Calculated properties

Task: estimate the r2SCAN0 result for Na2AsPS4 in P1 (uniaxial [001] strain of -1%).
Answer: computed band gap 3.2 eV

Q: What does DFT-PBEsol give for IrSi2 in I4/mcm?
A: The computed band gap is 0.0 eV.

Q: What does DFT-HSE06 give for Cs2ZnGeTe4 in I-42m?
A: The computed band gap is 1.5 eV.

Task: estimate the DFT-r2SCAN result for orthorhombic perovskite BaTiO3 (sheared by +3% between the [010] and [001] axes).
Answer: computed band gap 2.5 eV
In experiments on unstrained BaTiO3 (tetragonal, P4mm), the band gap is 3.2 eV.

Q: What does DFT-HSE06 give for Sc4PSe3 in Pm-3m (+2% biaxial strain in the (111) plane)?
A: The computed band gap is 0.0 eV.

Q: What does DFT-r2SCAN give for Bi4Te3O4 in Amm2?
A: The computed band gap is 0.0 eV.

Q: What does DFT-HSE06 give for Y2ZnPt3 in R-3m?
A: The computed band gap is 0.0 eV.

Q: What does B3PW91 give for MgZn4S5 in I-4?
A: The computed band gap is 3.9 eV.

Task: estimate the DFT (LDA) result for Ta3W2Ni in P4/mmm.
Answer: computed band gap 0.0 eV

Task: estimate the r2SCANh result for RbPt2Se3 in R-3m.
Answer: computed band gap 1.7 eV

Q: What does rVV10 give for SiP in C2/m (under uniaxial strain of +3% in the [010] direction, other dimensions fixed)?
A: The computed band gap is 0.8 eV.
Experimentally, unstrained SiP (Cmc21) has a band gap of 1.71 eV.

Q: What does r2SCAN+rVV10 give for Ti3Ni2Au3 in P-62m?
A: The computed band gap is 0.0 eV.

Q: What does HSE12s give for Cu2SnTe3 in Imm2 (remark: doubtful)?
A: The computed band gap is 0.3 eV.

Q: What does DFT (LDA) give for half-Heusler ZrIrSb (-1.2% equibiaxial strain in (001))?
A: The computed band gap is 1.4 eV.
When unstrained ZrIrSb (F-43m) is measured, the optical gap is 1.9 eV (diffuse reflectance).

Task: estimate the WC result for LiPF6 in Fm-3m.
Answer: computed band gap 8.0 eV

Q: What does r2SCANh give for AcSBr in P4/nmm (-2.4% uniaxial strain along [001])?
A: The computed band gap is 4.2 eV.

Task: estimate the DFT-HSE06 result for zinc-blende ZnSe (uniaxial [001] strain of -3%).
Answer: computed band gap 2.4 eV
Measurements on unstrained ZnSe (F-43m) find a band gap of 2.58 eV (298 K).

Task: estimate the TPSSh result for RbGaGeBr5Cl in P1.
Answer: computed band gap 2.9 eV

Q: What does HISS give for cubic BaFeO3 in Pm-3m (+2.4% equibiaxial strain in (111))?
A: The computed band gap is 0.0 eV.

Task: estimate the DFT-HSE06 result for ScRhCuZn in F-43m.
Answer: computed band gap 0.0 eV

Task: estimate the PBE0 result for Pb2Cd2S3Te in Cm (uniaxial [010] strain of +0.8%) (remark: doubtful: the step to a band edge, which was taken from another method's bands, may not hold here).
Answer: computed band gap 2.0 eV

Task: estimate the optB88-vdW result for Pb5SnS5Te in P3m1 (-1% equibiaxial strain in (11-20)).
Answer: computed band gap 0.0 eV

Task: estimate the optB88-vdW result for CaAu2In in Fm-3m.
Answer: computed band gap 0.0 eV

Q: What does M06-SX give for Cd3Zn3S2Se4 in P3m1?
A: The computed band gap is 1.9 eV.